## AgCu2InNi2 (#187)
SevenNet-l3i5 (machine-learned potential) results
remark: without LO-TO splitting
highest optical phonon frequency at Γ: 223 cm^-1

## FeHfSi (#129)
MACE-MPA-0 (machine-learned potential) results
remark: without LO-TO splitting
highest optical phonon frequency at Γ: 377 cm^-1

## Mn3V5 (#123)
PET-OMat-S (machine-learned potential) results
remark: without LO-TO splitting
highest optical phonon frequency at Γ: 351 cm^-1

## GeNaSb (#186)
PET-OMAD-S (machine-learned potential) results
remark: without LO-TO splitting
highest optical phonon frequency at Γ: 218 cm^-1

## Al2GaPt6Zn3 (#65)
PET-OMat-S (machine-learned potential) results
remark: without LO-TO splitting
highest optical phonon frequency at Γ: 311 cm^-1

## C10HgMn2O10 (#2), +1.5% biaxial strain parallel to (010)
r2SCAN+rVV10 results
remark: without LO-TO splitting
highest optical phonon frequency at Γ: 2129 cm^-1

## MoTi2V3 (#166)
HSEsol results
remark: without LO-TO splitting
highest optical phonon frequency at Γ: 368 cm^-1

## GdCoGe3 (I4mm)
PBEsol results
remark: without LO-TO splitting
highest optical phonon frequency at Γ: 316 cm^-1

## PdNiSb4 (P4/mmm)
SevenNet-l3i5 (machine-learned potential) results
remark: without LO-TO splitting
highest optical phonon frequency at Γ: 114 cm^-1

## B2Ba2O6Zn (#166)
MACE-MPA-0+D3(BJ) (machine-learned potential) results
remark: without LO-TO splitting
highest optical phonon frequency at Γ: 1149 cm^-1

## Hf3TiC2Se2 (P-3m1)
SevenNet-l3i5 (machine-learned potential) results
remark: without LO-TO splitting
highest optical phonon frequency at Γ: 631 cm^-1

## lithium monoboride (#194)
PBEsol results
remark: without LO-TO splitting
highest optical phonon frequency at Γ: 1407 cm^-1

## AlGaIn2Sb4 (#38), +1% (001) biaxial strain, out-of-plane dimension fixed
r²SCAN results
remark: without LO-TO splitting
highest optical phonon frequency at Γ: 296 cm^-1

## Au5FeMnPt (#25)
r²SCAN results
remark: without LO-TO splitting
highest optical phonon frequency at Γ: 194 cm^-1

## S2SeTeZr2 (#11)
PET-OMat-S (machine-learned potential) results
remark: doubtful: it relaxed to a cell whose proportions differ from the given one's by over 8%; without LO-TO splitting
highest optical phonon frequency at Γ: 303 cm^-1

## NbMo2Ge2Si4 (Fmm2)
PET-OMAD-S (machine-learned potential) results
remark: without LO-TO splitting
highest optical phonon frequency at Γ: 359 cm^-1

## Al3Ti5 (#65)
EAM (force field) results
remark: without LO-TO splitting
highest optical phonon frequency at Γ: 285 cm^-1

## Br4CaRb2 (#139)
PET-OMat-S (machine-learned potential) results
remark: without LO-TO splitting
highest optical phonon frequency at Γ: 208 cm^-1

## As2ClHoO4 (#123)
SevenNet-0 (machine-learned potential) results
remark: without LO-TO splitting
highest optical phonon frequency at Γ: 580 cm^-1

## Bi5InMg2 (#139)
PET-OMat-S (machine-learned potential) results
remark: doubtful: it relaxed to a cell whose proportions differ from the given one's by over 8%; without LO-TO splitting
highest optical phonon frequency at Γ: 112 cm^-1

## Cd3Se2Te2Zn (#160)
PET-OMat-S (machine-learned potential) results
remark: without LO-TO splitting
highest optical phonon frequency at Γ: 183 cm^-1

## Hf2InO6Rb (#123)
PBEsol results
remark: without LO-TO splitting
highest optical phonon frequency at Γ: 688 cm^-1

## CdMg7S6Se2 (#156)
MACE-MPA-0 (machine-learned potential) results
remark: without LO-TO splitting
highest optical phonon frequency at Γ: 377 cm^-1

## Ru6Si5Ti (#65)
PBEsol results
remark: without LO-TO splitting
highest optical phonon frequency at Γ: 460 cm^-1

## Cu2YMnSe4 (I-42m)
MACE-MPA-0 (machine-learned potential) results
remark: without LO-TO splitting
highest optical phonon frequency at Γ: 224 cm^-1

## AuDyPd4 (#216)
PET-OMat-S (machine-learned potential) results
remark: without LO-TO splitting
highest optical phonon frequency at Γ: 290 cm^-1

## BaO8SrTe2 (#164)
SevenNet-0 (machine-learned potential) results
remark: without LO-TO splitting
highest optical phonon frequency at Γ: 801 cm^-1

## carbon dioxide (#14)
PBEsol results
remark: without LO-TO splitting
highest optical phonon frequency at Γ: 1410 cm^-1
experimental value: CO2 (alpha-CO2 (cubic), Pa-3): highest zone-centre phonon 2344 cm⁻¹ (film, 65 K, infrared transmission spectroscopy)

## IrO4Ta (#13)
SevenNet-l3i5 (machine-learned potential) results
remark: without LO-TO splitting
highest optical phonon frequency at Γ: 758 cm^-1

## CoPd2Pt (#119)
EAM (force field) results
remark: without LO-TO splitting
highest optical phonon frequency at Γ: 230 cm^-1

## C4HfTaW2 (#12)
PET-OMat-S (machine-learned potential) results
remark: without LO-TO splitting
highest optical phonon frequency at Γ: 688 cm^-1

## In2ZnZr3 (#123)
PET-MAD-S 1.6 (machine-learned potential) results
remark: without LO-TO splitting
highest optical phonon frequency at Γ: 193 cm^-1